First-principles data

Task: estimate the r²SCAN result for the (1 0 0) facet of rock-salt BaO [#225].
Answer: E$_{vac}$ − E$_{VBM}$ 3.21 eV
In experiments on BaO (Fm-3m), the ionisation energy is 5 eV (photoemission threshold).

Task: estimate the revTPSS result for tetragonal Zr$_3$Si$_2$ [#127].
Answer: total magnetic moment per atom 0.00 μB/atom

Task: estimate the r²SCAN result for tetragonal MoZnAl$_2$ [#119].
Answer: crystallographic density D$_x$ 6.17 g/cm3, decomposition energy (negative if stable) -16 meV/atom, atomization energy per atom 3.87 eV atom⁻¹ and total DOS at the Fermi energy 0.06 per eV per atom

Task: estimate the r²SCAN result for cubic MnCo [#221].
Answer: crystallographic density D$_x$ 8.25 g/cm3, decomposition energy (negative if stable) 70 meV/atom, atomization energy per atom 4.08 eV atom⁻¹ and total DOS at the Fermi energy 0.74 per eV per atom

Task: estimate the r2SCAN+rVV10 result for MgAl2SiN4 [I-42m].
Answer: average volume per atom 10.4 Å^3/atom

Q: What does r2SCAN+rVV10 give for trigonal SbS [#164]?
A: The total magnetic moment per atom is 0.00 μB/atom.

Q: What does r²SCAN give for the (111) surface of ZrWTc2 [Fm-3m]?
A: The surface energy σ is 3.04 J/m^2.

Q: What does AFQMC on the volume (with the RPA's size correction and r2SCAN's curve) give for scheelite-type CaMoO$_4$ [#88]?
A: The B$_{AFQMC}$ is 79.1 GPa and the V$_0$ (AFQMC) is 12.94 Å^3/atom.
As measured, it has a bulk modulus of 81 GPa (powellite, single crystal, 298 K, adiabatic) and a volume of 12.99 Å³/atom (298 K, diffraction).

Q: What does r2SCAN+rVV10 give for tetragonal TlGaTe$_2$ [#140]?
A: The shear modulus is 17 GPa and the Young's modulus is 43 GPa.

Task: estimate the PBEsol result for Nb6PdPt [Pm-3].
Answer: crystallographic density D$_x$ 10.55 g/cm3, decomposition energy (negative if stable) 16 meV/atom and total DOS at the Fermi energy 1.10 per eV per atom

Q: What does r²SCAN give for the (10-10) facet of hexagonal V$_2$OsC [#194]?
A: The surface energy σ is 2.68 J/m^2.

Task: estimate the r2SCAN+rVV10 result for K2NaInSb2 [Cmce].
Answer: total magnetic moment per atom 0.00 μB/atom